Compound, Symmetry, Case, experiment, Theory, Remark, Result
InGaAl2P4, "P-42m, No. 111", +1.6% uniaxial strain along [001], -, GFN1-xTB (tight binding), -, lowest ω_opt(Γ) (< 0 if imaginary) 71.42 1/cm
WAl5, R32, "+3.6% uniaxial strain along [1-100], other dimensions held", -, PET-MAD-S 1.6 (machine-learned potential), -, strain energy 10.91 meV atom⁻¹; σ_uniaxial (tensile > 0) 6.060 GPa
ZnRh2, "Fd-3m, No. 227", -, -, HSE06, -, density of states within about 0.2 eV of the Fermi energy 0.585 states/eV per atom
Ti2NbV2Fe, "C2/m, No. 12", -, -, PET-OMat-S (machine-learned potential), -, Hill-averaged shear modulus GH 53.91 GPa; E_VRH 145.3 GPa; highest Γ-point phonon frequency of the simulation cell 376.6 1/cm; excess enthalpy over a mechanical mixture of R-3m Ti2V3Fe and R-3m Ti2Nb3Fe 22.31 meV atom⁻¹; ν (Hill average) 0.347; longitudinal sound speed in the polycrystalline material 6.058 km/s
Ge2S3, "R-3, No. 148", "+2% uniaxial strain along [0001], other dimensions held", -, HSE06, -, theoretical E_gap 0.91 eV
Sr2Mg2SiGe, "P4mm, No. 99", -, -, r²SCAN, -, E_form -0.56 eV/atom
palladium ditelluride, "P-3m1, No. 164", -, "volume 23.90 Å³/atom (113 K, diffraction)", r2SCAN+rVV10, -, volume per atom 24.5 Å^3/atom
AgIn2NiSb2, "F222, No. 22", -, -, LDA, -, density of states within about 0.4 eV of the Fermi energy 0.477 states/eV per atom
InGa2SbN4, R3m, -, -, r²SCAN, -, crystal density 6.464 g/cc; avg. NN distance rNN 2.016 angstrom; cell parameter a 3.298 angstrom; cell parameter along the c axis 35.34 angstrom; mean distance between the antimony site and the 4 closest atoms 2.312 angstrom
La2RhAuC, "P4/mmm, No. 123", -, -, PET-MAD-S 1.6 (machine-learned potential), -, volume per atom 22.1 Å^3/atom
BaZrP2, "R-3m, No. 166", -, -, r²SCAN, -, E_form -1.36 eV/atom
nitrosyl fluoride, "P2_12_12_1, No. 19", -, -, M11-L, -, theoretical E_gap 3.33 eV
L12 PtCu3, -, -, -, r²SCAN, without LO-TO splitting, highest phonon wavenumber at q = 0 (without LO–TO splitting) 237 1/cm
Mo2S2SeTe, "Cm, No. 8", -, -, rVV10, -, volume per atom 21.0 Å^3/atom
Mg3Zn2S3Se2, "R3m, No. 160", -2.25% uniaxial strain along [1-100], -, HSE06, -, theoretical E_gap 3.08 eV
AuAsS2, "Pm, No. 6", -, -, r2SCAN+D4, doubtful, mh* (harmonic average over directions) 0.949 m0
NaLiNb2O4, "P-3m1, No. 164", 1 + 1 superlattice, -, PBEsol, -, E_form -2.44 eV/atom
HfTiNbC3, "I4mm, No. 107", -, -, r2SCAN+D3(BJ)+SOC, -, volume per atom 11.2 Å^3/atom
HgCu4, "I4/m, No. 87", +1% uniaxial strain along [110], -, PET-OMat-S (machine-learned potential), -, volume per atom 13.8 Å^3/atom
ScNb2Mn3, "P4/mmm, No. 123", at 4 GPa, -, r2SCAN+SOC, "doubtful: the cells may be in different spin or electronic states, so their differences needn't come from the stated change", net magnetic moment μ 1.02 μB per atom
BeB2C2, Pnnm, -, -, HISS, -, theoretical E_gap 2.68 eV
Cu5PdSn2, "I4/mmm, No. 139", -, -, PET-OMAD-S (machine-learned potential), -, bulk modulus K 126 GPa
ordered Ba0.8Ca0.2Te, "I4/mmm, No. 139", +1.6% biaxial strain in the (110) plane, -, r²SCAN, -, theoretical E_gap 1.94 eV
TiW2, Fd-3m, -, -, PBEsol, -, density of states within about 0.2 eV of the Fermi energy 0.439 states/eV per atom; orientationally averaged unscreened plasma frequency 4.647 eV; (ρλ)_avg over directions 15.15 10⁻¹⁶ Ω m²; E − E(P-3m1) 127.1 meV atom⁻¹